Calculated properties

* titanium tantalum selenide (Ti2TaSe4) (C2/m): r²SCAN volume 19.8 Å³ per atom
* intermetallic URhGa5 (P4/mmm): r²SCAN volume 18.1 Å³ per atom
* Sr2SbCl (R-3m): HSE06 volume 35.3 Å³ per atom
* Ba6ThO8 (Fm-3m): HSE06 volume 21.9 Å³ per atom
* tungsten boride (W3B2) (Cmmm): PBEsol volume 11.4 Å³ per atom
* claudetite (As2O3): r2SCAN+rVV10 volume 15.3 Å³ per atom [experiment: volume 16.25 Å³/atom (100 K, diffraction)]
* Cs5P2I (I4/mcm): r2SCAN+rVV10 volume 43.9 Å³ per atom
* SD-Li2PO2N: r2SCAN+rVV10 volume 9.4 Å³ per atom
* La2Ni4GaSi3 (P-4m2): r²SCAN volume 16.4 Å³ per atom
* gadolinium aluminum oxide (Gd3Al5O12) (Ia-3d): BEEF-vdW volume 11.5 Å³ per atom
* intermetallic ScMn2Al5 (I4/mmm): PBEsol volume 14.8 Å³ per atom
* Cu2Se3 (Fdd2): r²SCAN volume 21.2 Å³ per atom